Simulation summary

When ZnSeO4 (phase not stated) is measured, the formation enthalpy is -664.73 kJ/mol (298.15 K, solution calorimetry).
Q: What does SevenNet-0 (machine-learned potential) give for ZnSeO₄ in F-43m, no. 216?
A: The ΔEf is -0.2 eV atom⁻¹.

Task: estimate the GLLB-SC result for CsCu₂Br₃ in Cmcm, no. 63 (+1% uniaxial strain along [010]).
Answer: orientationally averaged effective hole mass (harmonic average) 1.640 m_e

Q: What does PBE+D3(BJ) give for 1T-TiSe₂?
A: The ΔEf is -1.1 eV atom⁻¹.

Task: estimate the PBE result for TaFe₂B₄ in Immm, no. 71 (remark: doubtful: it includes the strain energy of another functional's geometry).
Answer: ΔEf -0.5 eV atom⁻¹

Task: estimate the PBE result for WPdSi in Pnma, no. 62 (+1% biaxial strain in the (001) plane).
Answer: lattice parameter a 6.585 Å, unit-cell edge length b 3.675 Å, lattice constant c 7.390 Å, mass density 11.82 g/cc, average distance from each atom to its closest neighbor 2.440 Å and shortest bond length from W to its first coordination sphere 2.615 Å

Task: estimate the r²SCAN result for RhCuAl₆ in P-6m2, no. 187 (at 2.5 GPa).
Answer: atomic volume 15 Å^3/atom

Q: What does PBEsol give for SrHfO₃ in Pnma, no. 62 (+3.6% biaxial strain in the (001) plane)?
A: The atomic volume is 14 Å^3/atom.

Q: What does PBE give for CuMn₂BiTe₄ in Cm, no. 8 (+1.5% biaxial strain in the (010) plane)?
A: The lattice parameter a is 15.32 Å, the unit-cell edge length b is 4.442 Å, the lattice constant c is 7.934 Å, the mass density is 5.559 g/cc, the average distance from each atom to its closest neighbor is 2.721 Å and the shortest bond length from Bi to its first coordination sphere is 3.006 Å.

Q: What does PBE give for Ta2NbWO8 in P2/m?
A: The lattice parameter a is 4.990 Å, the unit-cell edge length b is 2.850 Å, the lattice constant c is 9.990 Å, the mass density is 8.960 g/cc, the average distance from each atom to its closest neighbor is 2.018 Å and the ∠(a, c) of the conventional cell is 90.21 degrees.

Task: estimate the revPBE result for PdCoSi in Amm2, no. 38.
Answer: magnetic moment per atom 0.2 μB per atom

Q: What does PBE0@PBE give for Mg₂SnSiN₄ in C2, no. 5?
A: The theoretical band gap is 3.9 eV.

Q: What does r²SCAN give for Ba₃ZrTi₂O₉ in P4/mmm, no. 123 (+3% shear strain between [110] and [001])?
A: The average distance from each atom to its closest neighbor is 2.164 Å, the shortest bond length from Zr to its first coordination sphere is 2.042 Å and the longest Zr–X distance (X = first-shell neighbor) is 2.153 Å.

When Pd (Fm-3m) is measured, the shear modulus is 44 GPa (fcc), the Young's modulus is 123 GPa (polycrystal, 293 K), the C11 is 227 GPa (single crystal) and the C12 is 176 GPa (cubic, single crystal, 298 K, adiabatic).
Q: What does r²SCAN give for Pd?
A: The mean density of states in a window of roughly ±0.2 eV centred on EF is 2.161 states/eV per atom, the ⟨vF⟩ is 2.929 10⁵ m/s, the Voigt–Reuss–Hill shear modulus is 41.38 GPa, the E_VRH is 115.5 GPa, the second-order elastic constant C11 is 214.9 GPa and the second-order elastic constant C12 is 170.6 GPa.

Q: What does PBEsol give for AgTa₃O₈ in Pmmn, no. 59?
A: The ΔEf is -2.5 eV atom⁻¹.

Q: What does PBEsol+D3(BJ) give for a 2D form of MoSTe (+2% uniaxial strain along a shortest lattice vector, other dimensions held) (remark: doubtful)?
A: The ionization potential is 5.9 eV.

In the lab, Te (P3121) at ambient pressure shows a band gap of 0.32 eV (300 K, direct).
Task: estimate the r²SCAN+rVV10 result for trigonal Te in P3121 (at 1.5 GPa) (remark: doubtful: the gap is so narrow that the bands may be crossed or inverted).
Answer: theoretical minimum direct band gap 0.140 eV

Task: estimate the GFN1-xTB (tight binding) result for W₂Mo₂SSe₇ in P3m1, no. 156.
Answer: atomic volume 19 Å^3/atom

Q: What does PBE give for a 2D form of HfS₂?
A: The ionization potential is 6.4 eV.

Q: What does PBE give for Mo₂F₅ in C2/c, no. 15 (remark: not the ground state)?
A: The atomic volume is 16 Å^3/atom.

Experimentally, YBa2Cu3O7 (Pmmm) has a = 3.813, b = 3.88, c = 11.633 Å (diffraction, on the paper's own axes). Experimentally, unstrained YBa2Cu3O7 (Pmmm) has a density of 6.38 g/cm³ (X-ray density).
Task: estimate the PBEsol result for YBa₂Cu₃O₇ in Pmmm, no. 47 (+2% uniaxial strain along [100]).
Answer: lattice parameter a 3.882 Å, unit-cell edge length b 3.836 Å, lattice constant c 11.49 Å, mass density 6.468 g/cc, average distance from each atom to its closest neighbor 2.082 Å and shortest bond length from Ba to its first coordination sphere 2.739 Å

Task: estimate the PET-MAD-S 1.6 (machine-learned potential) result for L11 PtCu (+2% biaxial strain in the (0001) plane, other dimensions held).
Answer: ΔE vs. the undeformed cell 15.33 meV/atom and mean biaxial stress (tension positive) 8.531 GPa

Q: What does SevenNet-0 (machine-learned potential) give for Al₃Cu₅ in P2/m, no. 10?
A: The lowest ω_opt(Γ) (< 0 if imaginary) is 85.15 cm-1.

Task: estimate the PBEsol result for InSc3N4 in Pmm2 (remark: doubtful).
Answer: orientationally averaged effective hole mass (harmonic average) 0.409 m_e

Measurements on CdS (sphalerite, F-43m) at ambient pressure find a band gap of 2.42 eV (298 K).
Q: What does r²SCAN give for cubic CdS in F-43m, no. 216 (at 2 GPa)?
A: The theoretical minimum direct band gap is 1.603 eV.

Q: What does PBE give for Sr2HfSnO6 in P4/m?
A: The orientationally averaged effective hole mass (harmonic average) is 1.148 m_e.

Task: estimate the GLLB-SC result for In₆Ga₆TeS₂Se₉ in P31m, no. 157.
Answer: theoretical minimum direct band gap 1.201 eV

Q: What does HSE06 give for InGaSbAs in R3m, no. 160?
A: The theoretical band gap is 0.0 eV.

Task: estimate the MACE-MPA-0 (machine-learned potential) result for Sr₂Zr₂Ni₃O₈ in I4/mmm, no. 139.
Answer: lowest ω_opt(Γ) (< 0 if imaginary) -152.8 cm-1

Q: What does GFN1-xTB (tight binding) give for Co3PdSi4 in R3?
A: The incompressibility is 163 GPa.

Task: estimate the PBE result for LiMg6MnO8 in P4/mmm (+2% biaxial strain in the (100) plane).
Answer: theoretical band gap 0.0 eV

Task: estimate the PBEsol result for MgZn₇O₈ in C2/m, no. 12 (+1% biaxial strain in the (001) plane, other dimensions held).
Answer: theoretical band gap 1.0 eV

Q: What does PBEsol give for SrCaHfAlO₆ in F-43m, no. 216?
A: The mean density of states in a window of roughly ±0.2 eV centred on EF is 0.449 states/eV per atom.